YScO3 (Pnma); hybrid DFT (HSE06); theoretical largest eigenvalue gap in the neighborhood of the Fermi level: 6.328 eV; theoretical gap between the highest occupied and lowest unoccupied levels: 6.328 eV [measured: YScO3 (phase not stated): band gap = 5.8 eV (film, co-sputtered on Ge)]
orthorhombic LaGaO3 (Pnma); HISS; theoretical largest eigenvalue gap in the neighborhood of the Fermi level: 6.566 eV; theoretical gap between the highest occupied and lowest unoccupied levels: 6.566 eV [measured: band gap = 4.4 eV]
RhNaSe2 (#166), nickel dopant on a rhodium site, 1/7 substitution; ωB97X; theoretical largest eigenvalue gap in the neighborhood of the Fermi level: 2.150 eV; theoretical gap between the highest occupied and lowest unoccupied levels: 0.000 eV; total magnetization of the cell: 1 μB; maximum spin magnetic moment on a single atom: 1.251 μB
Ag2SrSiTe4 (#23), antimony dopant on a silicon site, 1/4 substitution; DFT (r2SCAN); theoretical largest eigenvalue gap in the neighborhood of the Fermi level: 0.251 eV; theoretical gap between the highest occupied and lowest unoccupied levels: 0.000 eV
monoclinic As2Se3, antimony dopant on a selenium site (site 2 of 3), 1/24 substitution; DFT (LDA) (remark: doubtful); theoretical largest eigenvalue gap in the neighborhood of the Fermi level: 0.631 eV [measured: undoped As2Se3 (P21/c): band gap = 1.8 eV]
InAgSe2O8 (#12), fluorine dopant on an oxygen site (site 2 of 3), 1/32 substitution; DFT (LDA); theoretical largest eigenvalue gap in the neighborhood of the Fermi level: 1.063 eV; theoretical gap between the highest occupied and lowest unoccupied levels: 0.169 eV
NiIn2GeO6 (R3), Ga substituting for Ge, 1 in 4; DFT (PBEsol); theoretical largest eigenvalue gap in the neighborhood of the Fermi level: 0.451 eV; theoretical gap between the highest occupied and lowest unoccupied levels: 0.000 eV
Zn3CdS2Se2 (#160), bismuth dopant on a zinc site (next to 4 S), 1/12 substitution; hybrid DFT (HSE06); theoretical largest eigenvalue gap in the neighborhood of the Fermi level: 0.981 eV; theoretical gap between the highest occupied and lowest unoccupied levels: 0.609 eV; total magnetization of the cell: 1 μB; maximum spin magnetic moment on a single atom: 0.316 μB
As2O3 (#5), tin dopant on an arsenic site, 1/12 substitution; r2SCAN+D3(BJ); theoretical largest eigenvalue gap in the neighborhood of the Fermi level: 2.863 eV; theoretical gap between the highest occupied and lowest unoccupied levels: 0.604 eV [measured: undoped As2O3 (monoclinic, P21/c): band gap = 4.0 eV]
Mn2PbBr6, tellurium dopant on a bromine site (next to 3 Mn) in a sheet, 1/18 substitution; BEEF-vdW; theoretical largest eigenvalue gap in the neighborhood of the Fermi level: 1.121 eV
AlGa3Mg2O8 (#160), neutral magnesium antisite on the gallium site, cell size N_atoms = 28; SCAN0; theoretical largest eigenvalue gap in the neighborhood of the Fermi level: 4.090 eV; total magnetization of the cell: 1 μB; maximum spin magnetic moment on a single atom: 0.391 μB
HgGa4As4Se (R3m), S substituting for Se, 1 in 4; PBE0; theoretical largest eigenvalue gap in the neighborhood of the Fermi level: 1.633 eV; theoretical gap between the highest occupied and lowest unoccupied levels: 1.633 eV